Simulation summary

| crystal | space group | system | theory | remark | result | expt. |
|---|---|---|---|---|---|---|
| InSnSb | P3m1 | temperature: 1200 | PET-MAD, by classical dynamics at 300 K | - | linear expansion coefficient α at 300 K from uMLIP molecular dynamics 22.9 ppm/°C | - |
| ZnB4O7 | Cmcm | - | HSE06 hybrid DFT | - | atomic volume 7.5 Å³/atom | - |
| Ni5 Si2 (112) | P4/mmm, No. 123 | - | r2SCAN meta-GGA | - | ΔE_ads of undissociated H2O at the r²SCAN level -0.58 eV | - |
| Al5 Mn2 Ta1 | I4/mmm, No. 139 | - | r2SCAN meta-GGA | - | shear modulus of elasticity 96 GPa; Young's modulus of elasticity 224 GPa | - |
| Mo2 O8 Zr1 (0001) | P-3m1, No. 164 | - | r²SCAN+rVV10 | - | depth of the conduction band minimum below the vacuum level in semilocal DFT 5.67 eV; semilocal ionisation potential IP = E_vac − EV 9.21 eV | - |
| Ge1 La1 (010) | Pnma, No. 62 | - | r²SCAN+rVV10 | - | specific surface energy 0.97 J/m2 | - |
| Ga1 N3 Zr6 | P2_1/m, No. 11 | - | r2SCAN meta-GGA | - | theoretical density 6.84 g/cm³; energy relative to competing phases 94 meV atom⁻¹; atomization energy per atom 6.44 eV/atom; density of states at the Fermi energy 0.53 per eV per atom | - |
| MnAlCl6 | C2 | - | r²SCAN+rVV10 | - | frequency of the lowest Γ-point optical mode -54 cm^-1; highest Γ-point phonon frequency without LO–TO splitting 405 cm^-1 | - |
| Cs1 Ge1 Se4 Sm1 | P2_12_12_1, No. 19 | - | HSEsol | - | atomic volume 30.9 Å³/atom | volume 31.04 Å³/atom (298 K, diffraction) |
| SrCu2O4 | I41/a | - | DFT (PBEsol) | - | atomic volume 11.9 Å³/atom | - |
| Hg | R-3m | no spin | r2SCAN meta-GGA | - | formation enthalpy 0.00 eV/atom | - |
| Cu1 F40 In8 Mg7 (101) | P-1, No. 2 | - | r2SCAN meta-GGA | - | specific surface energy 0.71 J/m2 | - |
| In1 Ta3 | Pm-3n, No. 223 | - | r²SCAN+rVV10 | - | formation enthalpy 0.06 eV/atom | - |
| rutile-type ZrO2 | P42/mnm | - | r²SCAN+rVV10 | - | magnetic moment per atom 0.00 Bohr magnetons per atom | - |
| Nb2 Ta5 W5 | C2/m, No. 12 | slab: large | RPBE | - | F adsorption energy (RPBE) -1.448 eV | - |
| C2 V3 | Cmcm, No. 63 | - | r²SCAN+rVV10 | - | formation enthalpy -0.62 eV/atom | - |
| Ba1 O4 Sr3 | Pm-3m, No. 221 | K(Sr) center | the study of a defect in DD-RSH-CAM (with r²SCAN's lattice and size correction) | - | donor level below the CBM (DD-RSH-CAM) 5.04 eV; defect acceptor level above the VBM (DD-RSH-CAM) 1.42 eV; depth of the deepest CTL from the closest band edge (DD-RSH-CAM functional) 1.42 eV | - |
| Ag2 Mg1 Se4 Si1 | Pc, No. 7 | - | HSE06 hybrid DFT | - | formation enthalpy -0.65 eV/atom | - |
| Ga2 O6 Sr3 | P2_1/c, No. 14 | - | r2SCAN meta-GGA | - | bulk modulus K 69 GPa | - |
| Co2 Rh3 | R-3m, No. 166 | - | r2SCAN meta-GGA | - | atomic volume 12.9 Å³/atom | - |
| Li4WO5 | I4 | - | HSE06 hybrid DFT | - | calculated band gap Eg 4.76 eV | Li4WO5 (P-1): band gap 4.12 eV (powder, UV-Vis diffuse reflectance) |
| La2Pd4Ga3 | Cmce | - | r2SCAN meta-GGA | - | shear modulus of elasticity 28 GPa; Young's modulus of elasticity 76 GPa | - |
| As2 Cs1 Te4 | P1, No. 1 | - | HSE06 hybrid DFT | - | calculated smallest valence-to-conduction band separation at the same k-point 1.43 eV; calculated SOC-corrected band gap 1.10 eV | - |
| Mo2 O4 Sr1 | I4_1/amd, No. 141 | - | r²SCAN+U | - | magnetic moment per atom 0.00 Bohr magnetons per atom | - |
| Li2 N2 Zr1 | P-3m1, No. 164 | - | HSE06 hybrid DFT | - | calculated band gap Eg 2.82 eV | - |
| N1 Nb3 (120) | Pnma, No. 62 | - | DFT-LDA | - | vacuum work function 3.84 eV | - |
| Pt1 Ti1 Zn2 | Cmcm, No. 63 | - | r2SCAN meta-GGA | - | theoretical density 10.48 g/cm³; energy relative to competing phases 22 meV atom⁻¹; atomization energy per atom 3.91 eV/atom; density of states at the Fermi energy 0.38 per eV per atom | - |
| C4 Fe1 Lu2 | Ibam, No. 72 | - | r²SCAN+rVV10 | - | largest site-resolved magnetic moment 0.46 μB; volume magnetization μ0M 0.00 T; absolute DOS spin polarization at EF 0.00 %; lowest energy among non-FM spin configurations, referenced to FM -6 meV per magnetic atom | - |
| Ge1 Sc2 Te4 | R-3m, No. 166 | - | r2SCAN meta-GGA | - | atomic volume 30.1 Å³/atom | - |
| Cu1 Pd1 Sr2 (100) | P2_1/m, No. 11 | - | RPBE | relaxed again to a volume 9% larger than its try's | H adsorption energy (RPBE) -0.21 eV; S adsorption energy (RPBE) -2.546 eV; DFT-RPBE ΔΔE_ads(H − S) 2.34 eV | - |
| Co1 Ru3 Sc4 (101) | I4/mmm, No. 139 | - | r2SCAN meta-GGA | - | vacuum work function 3.80 eV | - |
| La3 Sn2 Zn2 | Immm, No. 71 | - | DFT (PBEsol) | - | atomic volume 27.4 Å³/atom | - |